Calculated properties

When Ba₂NiAg₃Si₂ (P3m1) (under an applied pressure of 2 GPa) is calculated with DFT-HSE06, the cell volume per atom is 23.3 Å^3/atom. We ran DFT (LDA) on SrPd₅ (F-43m) and found that its cell volume per atom is 17.0 Å^3/atom. Measurements on SrPd5 (P6/mmm) find a volume of 18.66 Å³/atom (diffraction). When RbKTe5 (Cm) is calculated with DFT-PBEsol, the cell volume per atom is 36.7 Å^3/atom. When C5N4 (R3c) (+2% biaxial strain in the (11-20) plane) is calculated with rev-vdW-DF2, the cell volume per atom is 14.5 Å^3/atom. When zirconium disilicide (P6₂22) is calculated with PET-OMAD-S (machine-learned potential), the cell volume per atom is 16.2 Å^3/atom. When ZrSi2 (Cmcm) is measured, the volume is 16.71 Å³/atom (diffraction). When rhombohedral tungsten disulfide (under uniaxial strain of +1.5% in the [1-100] direction) is calculated with HSE06+D3, the cell volume per atom is 18.1 Å^3/atom. Experimentally, unstrained WS2 (R3m) has a volume of 17.74 Å³/atom (diffraction). When BaIn4GeSi2 (P4/mmm) is calculated with BEEF-vdW, the cell volume per atom is 27.5 Å^3/atom. We ran DFT-PBEsol on SrO (Pm-3m) (at 20 GPa) and found that its cell volume per atom is 12.7 Å^3/atom. Measurements on SrO (Fm-3m) at ambient pressure find a volume of 17.18 Å³/atom (diffraction). When RuIrO4 (Cmmm) is calculated with OFR2, the cell volume per atom is 10.5 Å^3/atom. We ran DFT-r2SCAN on Al8P5As3 (Amm2) (Amm2 order with 54% unlike pairs) and found that its cell volume per atom is 21.4 Å^3/atom. When CoPt4 (I4/mmm) (-0.8% biaxial strain in the (001) plane) is calculated with MACE-MPA-0 (machine-learned potential), the cell volume per atom is 14.8 Å^3/atom. When Sr₄AuZn₃ (Pmm2) is calculated with vdW-DF-C09, the cell volume per atom is 29.0 Å^3/atom.